{"formula": "Na2TiO3", "sg": "Cmc21", "xc": "HSE06", "theoretical minimum vertical gap between the valence and conduction bands [eV]": 5.97, "ρ [g/cc]": 2.67, "experiment": "Na2TiO3 (phase not stated): density = 3.19 g/cm³"}
{"formula": "BeMn2O4", "sg": "P21/c", "xc": "r2SCAN+U", "E_f [eV/atom]": -2.28}
{"formula": "WMoRe2", "sg": "Fm-3m", "xc": "r2SCAN", "V/N [Å³ per atom]": 15.3}
{"formula": "CuNbS2", "sg": "P-3m1", "xc": "r2SCAN", "net magnetization [μB/atom]": 0.00}
{"formula": "BaBe2N2", "sg": "I4/mcm", "xc": "r2SCAN+rVV10", "G [GPa]": 65, "Young's modulus of elasticity [GPa]": 162}
{"formula": "corundum-type In2O3", "sg": "R-3c", "xc": "r2SCAN", "net magnetization [μB/atom]": 0.00}
{"formula": "AlSi4C4N", "sg": "P3m1", "xc": "HSEsol", "V/N [Å³ per atom]": 10.2}
{"formula": "Sr2SI2", "sg": "P-3m1", "xc": "HSE06", "theoretical E_g [eV]": 3.97}
{"formula": "KNaC2", "sg": "Pnma", "xc": "r2SCAN", "net magnetization [μB/atom]": 0.00}
{"formula": "La2ICl2", "sg": "C2/m", "xc": "r2SCAN+rVV10", "E_f [eV/atom]": -1.99}
{"formula": "UTaO5", "sg": "Pma2", "xc": "r2SCAN+rVV10", "ρ [g/cc]": 8.48, "decomposition energy ΔE_d (compound minus competing phases) [meV/atom]": 22, "E_coh [eV/atom]": 7.41}
{"formula": "Rb3NaTe", "sg": "Pm-3m", "xc": "PBE", "ρ [g/cc]": 1.90, "E_coh [eV/atom]": 1.66}
{"formula": "Te11Cl2", "sg": "C2", "xc": "r2SCAN+D3", "E_f [eV/atom]": -0.11}
{"formula": "germanium(IV) oxide", "sg": "I-4m2", "xc": "HSE06", "V/N [Å³ per atom]": 17.6, "experiment": "GeO2 (P42/mnm): volume = 9.20 Å³/atom (diffraction)"}
{"formula": "Rb2HfI6", "sg": "P-3m1", "xc": "r2SCAN+rVV10", "net magnetization [μB/atom]": 0.00}
{"formula": "Ni2GeSi", "sg": "P21/m", "xc": "r2SCAN", "V/N [Å³ per atom]": 12.6}
{"formula": "FrFe2F7", "sg": "P4/mmm", "xc": "r2SCAN+U", "V/N [Å³ per atom]": 16.1}
{"formula": "CsKLiAlF6", "sg": "F-43m", "xc": "r2SCAN", "net magnetization [μB/atom]": 0.00}
{"formula": "TiCl2", "sg": "P-3m1", "xc": "r2SCAN+U", "theoretical E_g [eV]": 2.16}
{"formula": "LiGdTl", "sg": "P63/mmc", "xc": "PBE", "highest magnetic moment on any atom [μ_B]": 7.18, "magnetic polarization J [T]": 1.19, "magnitude of the spin polarisation P at the Fermi energy [%]": 16, "FM stabilisation energy against the most favourable competing order [meV per magnetic atom]": 20}
{"formula": "Zr5Ru6As6", "sg": "Im-3m", "xc": "PBE", "net magnetization [μB/atom]": 0.00}
{"formula": "CuFeS2", "sg": "P1", "xc": "r2SCAN", "V/N [Å³ per atom]": 18.1, "experiment": "CuFeS2 (I-42d): volume = 18.22 Å³/atom (diffraction)"}
{"formula": "LiNi2FeO4", "sg": "P2/c", "xc": "HSE06", "theoretical E_g [eV]": 3.20}
{"formula": "YRu2Ge2 (001) surface", "sg": "I4/mmm", "xc": "r2SCAN", "E_vac − E_F [eV]": 2.61}
{"formula": "BOF", "sg": "Pca21", "xc": "HSE06", "theoretical minimum vertical gap between the valence and conduction bands [eV]": 11.32}
{"formula": "FeTiSiO5", "sg": "C2/c", "xc": "r2SCAN", "highest magnetic moment on any atom [μ_B]": 3.53, "magnetic polarization J [T]": 0.00, "FM stabilisation energy against the most favourable competing order [meV per magnetic atom]": -17}
{"formula": "CsCu3P2", "sg": "P63/mmc", "xc": "HSE06", "theoretical minimum vertical gap between the valence and conduction bands [eV]": 1.61}
{"formula": "LiCaBi", "sg": "P63mc", "xc": "r2SCAN+rVV10", "V/N [Å³ per atom]": 25.6}
{"formula": "LaLu3TeSe5", "sg": "P1", "xc": "HSE06", "theoretical E_g [eV]": 1.61}
{"formula": "LiURuO6", "sg": "P-31c", "xc": "r2SCAN", "ρ [g/cc]": 7.17, "decomposition energy ΔE_d (compound minus competing phases) [meV/atom]": 22, "E_coh [eV/atom]": 5.61}
{"formula": "NaGaOS", "sg": "Pmc21", "xc": "r2SCAN", "ρ [g/cc]": 3.19, "decomposition energy ΔE_d (compound minus competing phases) [meV/atom]": -14}
{"formula": "HoRhO3 perovskite", "xc": "PBE", "remark": "4f moments left out", "net magnetization [μB/atom]": 0.00}